| formula | symmetry | theory | remark | result | experimental value |
|---|---|---|---|---|---|
| Ta3MnFe2 | P-3m1 | r2SCAN with spin-orbit coupling, self-consistent | - | MAE per unit volume K in r2SCAN with self-consistent spin-orbit coupling 0.32 MJ/m³; self-consistent r2SCAN magnetic anisotropy energy per magnetic atom 0.085 meV | - |
| zinc beryllium oxide (ZnBe<sub>3</sub>O<sub>4</sub>) | Pmn2<sub>1</sub> | HSE06 | - | calculated lowest direct bandgap 6.38 eV; mass per unit volume 4.11 g/cm^3; ΔE vs. competing phases 53 meV/atom | - |
| intermetallic ScMgRhPb | F-43m | r²SCAN | - | formation energy -0.4 eV per atom | - |
| Zr2CH | Fd-3m | PBE | - | mass per unit volume 6.36 g/cm^3; ΔE vs. competing phases 57 meV/atom; cohesive energy per atom 6.32 eV per atom; DOS at E<sub>F</sub> 0.41 per eV per atom | - |
| thallium yttrium silver telluride (Tl<sub>4</sub>YAgTe<sub>4</sub>) | P2<sub>1</sub>/m | HSE06 | - | calculated E<sub>g</sub> 0.9 eV | - |
| BiVO4 | Cm | PBE | - | net magnetization 0.0 Bohr magnetons per atom | - |
| AsMn<sub>2</sub>Te | I4/mmm | r2SCAN+rVV10 | - | calculated E<sub>g</sub> 0.5 eV | - |
| strontium calcium hafnium oxide (SrCaHf<sub>2</sub>O<sub>6</sub>) | I-42m | HSE06 | - | calculated lowest direct bandgap 5.84 eV | - |
| lutetium scandium oxide (LuScO<sub>3</sub>) | R3c | r²SCAN | - | net magnetization 0.0 Bohr magnetons per atom | - |
| zirconium telluride (ZrTe<sub>5</sub>) | Cmcm | HSE06 | - | calculated E<sub>g</sub> 0.0 eV | band gap 0.04 eV (255 K, ARPES) |
| CrGeLiO<sub>4</sub> | Pnma | r2SCAN+U | - | calculated lowest direct bandgap 2.89 eV | - |
| TlCr2F7 | C2/m | r2SCAN+rVV10 | - | maximum local magnetic moment 2.37 μB; J<sub>s</sub> 0.00 T; FM stabilisation energy against the most favourable competing order -33 meV per magnetic atom | - |
| Cr<sub>3</sub>K<sub>2</sub>O<sub>8</sub>Sb | P-1 | r2SCAN+U | - | mass per unit volume 4.08 g/cm^3; ΔE vs. competing phases -35 meV/atom | - |
| F<sub>3</sub>HfSe<sub>2</sub>Y | Imm2 | r²SCAN | - | net magnetization 0.0 Bohr magnetons per atom | - |
| Li7Ni2Cl11 | C2/m | r2SCAN+U | the magnetic order is undecided | net magnetization 0.2 Bohr magnetons per atom | - |
| rubidium selenide (Rb<sub>2</sub>Se<sub>2</sub>) | P-62m | r2SCAN+rVV10 | - | formation energy -1.1 eV per atom | - |
| NaMn4HO4 | No. 82 | HSE06 | - | calculated lowest direct bandgap 3.48 eV; mass per unit volume 3.84 g/cm^3 | - |
| ζ-C<sub>3</sub>V<sub>4</sub> | - | r²SCAN | - | mass per unit volume 5.86 g/cm^3; ΔE vs. competing phases 60 meV/atom; cohesive energy per atom 6.51 eV per atom; DOS at E<sub>F</sub> 0.42 per eV per atom | - |
| barium zirconium tin selenide (BaZr<sub>2</sub>SnSe<sub>6</sub>) | P2<sub>1</sub>/m | HSE06+D3 | - | volume per atom 25 Å³/atom | - |
| lithium ruthenium oxide (Li<sub>3</sub>RuO<sub>4</sub>) | P2/c | HSE06 | - | E<sub>g</sub> (HSE06) 2.82 eV | - |
| SrHf(BO3)2 | R-3 | PBEsol, fully quasi-harmonic | - | direction-averaged CLTE (PBEsol, full QHA, T = 300 K) 5.2 ppm/K | - |
| hafnium oxide (HfO<sub>2</sub>) | P-3m1 | PBE | - | volume per atom 17 Å³/atom | HfO2 (P21/c): volume 11.53 Å³/atom (diffraction) |
| lithium cobalt chromium fluoride (LiCoCrF<sub>6</sub>) | P4<sub>2</sub>nm | r2SCAN+U | - | largest altermagnetic band splitting 0.13 eV; average altermagnetic spin splitting 0.027 eV; energy gain of the most stable altermagnetic configuration over the lowest non-altermagnetic one 0.1 meV per magnetic atom | - |
| rubidium lanthanum tantalum oxide (Rb<sub>3</sub>La<sub>2</sub>Ta<sub>3</sub>O<sub>12</sub>) | R3m | r²SCAN | - | volume per atom 15 Å³/atom | - |